DFT results

At the r²SCAN level, cubic cadmium telluride (ε_[001] = +1%, uniaxial) shows a lowest optical phonon at the zone centre (negative if imaginary) of 135.9 cm⁻¹.

At the revPBE level, barium beryllium telluride (BaBeTe₂) [R-3m] (remark: doubtful: the cell is unstable against strain in DFT) shows a bulk modulus of 62 GPa.

According to PET-MAD-S 1.6 (machine-learned potential), ordered Ta₀.₅Nb₀.₅P₂ [Cm] (ε_[100] = +2.4%, uniaxial) has an energy relative to the unstrained cell of 7.089 meV/atom and a uniaxial stress, positive in tension of 5.759 GPa.

According to SCAN, TaNb₂CN₂ [P-6m2] (remark: doubtful: it includes the strain energy of another functional's geometry) has an energy of formation of -1.0 eV per atom.

According to LDA, gamma′-Fe₃NiN has a density of states at the Fermi level of 1.327 states/eV per atom, a spin polarisation near the Fermi level of -48.77 % and a largest spin moment on one atom of 1.451 μB.

According to GFN1-xTB (tight binding), lead germanide (PbGe₇) [Amm2] has a volume of 26 Å³ per atom.

According to PBE, ordered Sn₀.₅Si₀.₅O₂ [C2] has a calculated band gap of 2.9 eV.

In experiments on Cs2WCl6 (Fm-3m), a = 10.245 Å (293 K, diffraction). According to PBEsol, vacancy-ordered double perovskite cesium hexachlorotungstate(IV) has a lattice constant a of 10.12 Å, a density of 4.250 g/cm³ and a mean distance to the nearest neighbour of 2.635 Å.

In the lab, unstrained SrSnO3 (Pnma) shows a volume of 13.13 Å³/atom (diffraction). At the PBE level, orthorhombic SrSnO3 [Pnma] (+2% uniaxial strain along [010]) shows a volume of 14 Å³ per atom.

According to PBE, lithium copper oxide (LiCuO) [Cmme] has a hole mass (harmonic mean over directions) of 0.793 m_e.

At the PBEsol+D3 level, AlB₆N₇ [Fmm2] shows a calculated band gap of 3.1 eV.

At the PBE level, Fe2PtPd [Pmmm] shows a density of states within about 0.2 eV of the Fermi level of 0.630 states/eV per atom, a mean Fermi velocity of 4.520 10⁵ m/s, a spin polarisation near the Fermi level of -45.60 % and a largest spin moment on one atom of 2.896 μB.

At the LDA level, barium titanate (BaTiO₃) [Amm2] (ε_biax = +2.4% in the (001) plane) shows a longest distance from Ti to its first shell of neighbours of 2.120 Å and a strain normal to the (001) plane of -1.155 %.

According to PBE, titanium niobium tantalum silicide (TiNbTa₂Si₈) [C222] (-3.6% biaxial strain parallel to (010), zero out-of-plane strain) has a mean distance to the nearest neighbour of 2.464 Å, a shortest distance from Ti to its first shell of neighbours of 2.487 Å and a longest distance from Ti to its first shell of neighbours of 3.183 Å.

At the PET-OMat-S (machine-learned potential) level, tantalum hafnium titanium silicide (Ta₃Hf₄TiSi₈) [Pmm2] shows a volume of 17 Å³ per atom.

At the PBE level, barium zirconate (BaZrO₃) [Cmmm] (at the lattice parameters of PbZrO₃) shows a mean distance to the nearest neighbour of 2.274 Å and a mean distance from the Ba site to its 5 nearest neighbours of 2.969 Å.

According to PBE0, FePdAs₂Se₂ [P2₁] (at 2.5 gigapascals) has a calculated band gap of 1.7 eV.

According to LDA, a two-dimensional (2D) nanosheet of indium monosulfide (InS) has an ionization potential of 6.6 eV.

According to rigid-ion Morse (force field), ordered Mg₀.₅Zn₀.₅O [Cm] has a volume of 12 Å³ per atom.

In experiments on KCl (Fm-3m), the band gap is 8.7 eV. At the GW (G₀W₀@PBE) level, B1 potassium chloride shows a calculated smallest direct gap of 8.178 eV.

At the PET-MAD-S 1.6 (machine-learned potential) level, Cu₂CdSiSe₄ [I-4] shows a shear modulus (Hill average) of 23.53 GPa, a Young's modulus (Hill average) of 62.76 GPa, an elastic constant C11 of 82.01 GPa, an elastic constant C12 of 51.82 GPa, an elastic constant C13 of 53.67 GPa and an elastic constant C33 of 82.92 GPa.

According to LDA, copper chromium titanium sulfide (CuCrTiS₄) [Imma] has a density of states within about 0.4 eV of the Fermi level of 0.328 states/eV per atom, a spin polarisation near the Fermi level of 36.90 % and a largest spin moment on one atom of 3.056 μB.

In experiments on In0.5Ga0.5N (alloy, wurtzite, P63mc), the band gap is 1.75 eV (film, 295 K, optical absorption). At the r2SCAN+D4 level, ordered In₀.₅Ga₀.₅N [P-4m2] (ε_biax = -0.5% in the (001) plane) shows a calculated band gap of 0.7 eV.

When Ni3Fe (Pm-3m) is measured, the ordered moment is 2.97 μB (Cu3Au type (L1_2), for Fe, 298 K, neutron diffraction and magnetization). At the r²SCAN level, L12 Ni₃Fe shows a density of states within about 0.2 eV of the Fermi level of 0.598 states/eV per atom, a mean Fermi velocity of 3.809 10⁵ m/s, a spin polarisation near the Fermi level of -56.49 % and a largest spin moment on one atom of 3.167 μB.